Simulation summary

At the hybrid DFT (HSE06) level, monoclinic Ca3Ir2As4 [No. 12] shows a calculated band gap with spin-orbit coupling of 0.00 eV.
According to r²SCAN+rVV10, monoclinic Ni3PtTe8 [No. 12] has a calculated band gap with spin-orbit coupling of 0.00 eV.
According to DFT (r2SCAN), V4AuGaC2 [P-6m2] has a calculated band gap with spin-orbit coupling of 0.00 eV.
According to r²SCAN+rVV10, La4GeTeSe2 [P2/m] has a calculated band gap with spin-orbit coupling of 0.00 eV.
According to DFT (r2SCAN), rhombohedral Mg4PdAu2 [No. 166] has a calculated band gap with spin-orbit coupling of 0.00 eV.
According to DFT (r2SCAN), cubic Mn4AuS8 [No. 216] has a calculated band gap with spin-orbit coupling of 0.00 eV.
At the DFT (r2SCAN) level, LaIr2Si2 [I4/mmm] shows a calculated band gap with spin-orbit coupling of 0.00 eV. Measurements on LaIr2Si2 (P4/nmm) find a band gap of 0 eV (a metal, no gap).
According to hybrid DFT (HSE06), rhombohedral Li4Y3AsS8 [No. 166] has a calculated band gap with spin-orbit coupling of 2.62 eV.
At the hybrid DFT (HSE06) level, tetragonal Ni5GaBi [No. 123] shows a calculated band gap with spin-orbit coupling of 0.00 eV.
At the DFT (r2SCAN) level, orthorhombic ZrBi [No. 63] shows a calculated band gap with spin-orbit coupling of 0.00 eV.
At the hybrid DFT (HSE06) level, orthorhombic LaY2Te4 [No. 63] shows a calculated band gap with spin-orbit coupling of 0.00 eV.
At the hybrid DFT (HSE06) level, TiRu4Sn3 [I4/mmm] shows a calculated band gap with spin-orbit coupling of 0.00 eV.
According to DFT (r2SCAN), tetragonal Sr2ScRh4Sn3 [No. 115] has a calculated band gap with spin-orbit coupling of 0.00 eV.
At the DFT (r2SCAN) level, monoclinic Mg2Pt2Ga3 [No. 12] shows a calculated band gap with spin-orbit coupling of 0.00 eV.
At the r²SCAN+rVV10 level, rhombohedral Ba8RhAs3I4 [No. 166] shows a calculated band gap with spin-orbit coupling of 1.67 eV.
According to hybrid DFT (HSE06), trigonal Rb3Ag2HgCl9 [No. 164] has a calculated band gap with spin-orbit coupling of 0.00 eV.